Calculated properties

Within PBE+U, Mg2GdCd5 in Cmcm is found to have a net magnetic moment μ of 0.00 μB per atom.

Within RPBE, gamma-silicon nitride (at p = 3 GPa) is found to have a V/N of 8.5 Å³/atom. Experimentally, Si3N4 (P63/m) at ambient pressure has a volume of 10.40 Å³/atom (295 K, diffraction).

ordered Ga<sub>0.5</sub>Al<sub>0.5</sub>As<sub>0.5</sub>Sb<sub>0.5</sub> in P3m1, trigonal was studied in GGA-PBE, where its V/N equals 26.7 Å³/atom.

fcc gold (-2.25% (001) biaxial strain, out-of-plane dimension fixed) was studied in PET-OMat-S (machine-learned potential), where its elastic strain energy equals 16.25 meV/atom and its half-trace of the in-plane stress tensor (compression negative) equals -6.891 GPa.

Within DFT-LDA, tungsten trioxide in Pm-3m, cubic is found to have a V/N of 13.5 Å³/atom. As measured, WO3 (P21/c) has a volume of 13.22 Å³/atom (diffraction).

Within PET-MAD-S 1.6 (machine-learned potential), SnPbSi in Cm is found to have a compression modulus of 46 GPa.

Within GGA-PBE, RuCuAl<sub>2</sub> in Amm2, orthorhombic (ε<sub>biax</sub> = -2% in the (001) plane) is found to have a density of states within about 0.4 eV of the Fermi energy of 0.334 states/eV per atom.

Within rVV10, BAs in Fmm2 is found to have a ρ of 3.664 g/cc, a mean nearest-neighbour (NN) spacing of 1.964 angstrom, a unit-cell edge length a of 3.408 angstrom, a lattice constant b of 7.745 angstrom, a lattice parameter c of 5.888 angstrom and an average of the 3 shortest interatomic distances from the As site of 1.965 angstrom. Experiment gives BAs (zincblende, F-43m) a density of 5.22 g/cm³ (300 K).

Hf3ZrC4 in Pm-3m was studied in GGA-PBEsol, where its heat of formation equals -1.01 eV atom⁻¹.

scandium aluminate in C2/c, monoclinic was studied in rigid-ion Morse (force field), where its lowest zone-center optical phonon frequency (negative if imaginary) equals -208.6 1/cm.

Within GGA-PBE, magnesium tin nitride in P3m1, trigonal is found to have a ρ of 4.911 g/cc, a mean nearest-neighbour (NN) spacing of 2.065 angstrom, a unit-cell edge length a of 3.453 angstrom, a lattice parameter c of 5.599 angstrom and an average distance from the Sn site to its first coordination shell of 2.010 angstrom.

CoFe in Pm-3m was studied in WC, where its V/N equals 11.0 Å³/atom. In the lab, CoFe (Pm-3m) shows a volume of 11.66 Å³/atom (diffraction).

Within GGA-PBE, Ta<sub>4</sub>HfNbC<sub>2</sub>N<sub>4</sub> in P3m1, trigonal is found to have a V/N of 11.3 Å³/atom.

MgCdSn2O6 in R3 was studied in HSE06@PBE, where its computed E<sub>g</sub> equals 3.13 eV.

CrReO<sub>6</sub> in P4mm, tetragonal was studied in GGA-PBEsol, where its V/N equals 12.7 Å³/atom.

Within SCAN, TaNbSe<sub>5</sub> in I4mm, tetragonal is found to have a computed E<sub>g</sub> of 0.00 eV.

ordered Mg<sub>0.5</sub>Cd<sub>0.25</sub>Zn<sub>0.25</sub>O in P4mm, tetragonal was studied in RPBE+D3+U, where its computed smallest valence-to-conduction band gap at the same k-point equals 1.520 eV.

ordered Cd<sub>0.5</sub>Zn<sub>0.5</sub>Te in P-4m2, tetragonal (-0.8% strain applied along the [001] axis) was studied in GGA-PBE, where its unit-cell edge length a equals 4.524 angstrom, its lattice parameter c equals 6.388 angstrom, its ρ equals 5.498 g/cc, its mean nearest-neighbour (NN) spacing equals 2.734 angstrom, its shortest Zn nearest-neighbour distance equals 2.697 angstrom and its longest center-to-vertex distance in the Zn coordination polyhedron equals 2.697 angstrom.

Within SevenNet-l3i5 (machine-learned potential), ordered ScIn<sub>0.5</sub>Ga<sub>0.5</sub>O<sub>3</sub> in R3, rhombohedral is found to have a compression modulus of 172 GPa.

FeNi<sub>2</sub>RuSi<sub>4</sub> in Pm, monoclinic (at p = 6 GPa) was studied in GGA-PBEsol, where its V/N equals 11.7 Å³/atom.

silver selenide in Fm-3m, cubic (fixed Ag<sub>2</sub>S cell) was studied in GGA-PBE, where its mean nearest-neighbour (NN) spacing equals 2.702 angstrom and its average of the 8 shortest interatomic distances from the Se site equals 2.702 angstrom.

Within GGA-PBEsol, L12 MnPt<sub>3</sub> (at p = 3 GPa) is found to have a net magnetic moment μ of 1.04 μB per atom. Experiment gives MnPt3 (Pm-3m) a net moment of 1.01 μB/atom (give or take 0.08, on a bulk sample).

Within SevenNet-0 (machine-learned potential), Ca<sub>4</sub>As<sub>2</sub>S in P3m1, trigonal is found to have a c<sub>44</sub> of 8.05 GPa.

Within PBE0@PBE, ZrGeSi4N8 in Pm (-1.2% biaxial strain in the (001) plane) is found to have a computed E<sub>g</sub> of 4.53 eV.